First-principles data

intermetallic RuRhCdSn (F$\bar{4}$3m)
functional: HSE
lowest optical-branch frequency at the BZ center (negative for an imaginary mode): 170.4 cm^-1

Zn$_2$MgS$_2$Te (Imm2)
functional: GGA-PBEsol
lowest optical-branch frequency at the BZ center (negative for an imaginary mode): 52.02 cm^-1

tetragonal TiBaO$_3$ (P4mm)
functional: GGA-PBEsol
lowest optical-branch frequency at the BZ center (negative for an imaginary mode): -109.9 cm^-1
average high-frequency dielectric constant: 6.205
mean long-wavelength refractive index: 2.491
birefringence Δn (n$_e$ − n$_o$): -0.143
lab value: electronic permittivity = 5.3 (tetragonal perovskite, single crystal, ellipsometry), refractive index = 2.4 (average), size of the birefringence = 0.064 (single crystal, at 600 nm)

RbY2InS4 (P-6m2), -1% biaxial strain in the (11-20) plane
functional: r²SCAN
lowest optical-branch frequency at the BZ center (negative for an imaginary mode): 38.66 cm^-1
average high-frequency dielectric constant: 5.736
mean long-wavelength refractive index: 2.395

NaScAg$_2$Cl$_6$ (sodium scandium silver chloride) (R3), (0001) plane strained biaxially by +1.5%, remaining dimensions unchanged
functional: GGA-PBEsol
lowest optical-branch frequency at the BZ center (negative for an imaginary mode): 32.84 cm^-1
average high-frequency dielectric constant: 3.814
mean long-wavelength refractive index: 1.953
birefringence Δn (n$_e$ − n$_o$): -0.042

intermetallic W$_2$Co$_3$Al (Cmmm), (001) plane strained biaxially by -3.6%, remaining dimensions unchanged
functional: HSE
lowest optical-branch frequency at the BZ center (negative for an imaginary mode): 49.42 cm^-1

ordered Cd$_{0.6}$Zn$_{0.4}$Se$_{0.4}$Te$_{0.6}$ (R3m), (0001)-plane biaxial strain: +1.5%
functional: r²SCAN
lowest optical-branch frequency at the BZ center (negative for an imaginary mode): 24.27 cm^-1

intermetallic Rh$_2$Co$_3$Ni (C2/m), ε_[001] = +1%, uniaxial
functional: GGA-PBEsol
lowest optical-branch frequency at the BZ center (negative for an imaginary mode): 130.6 cm^-1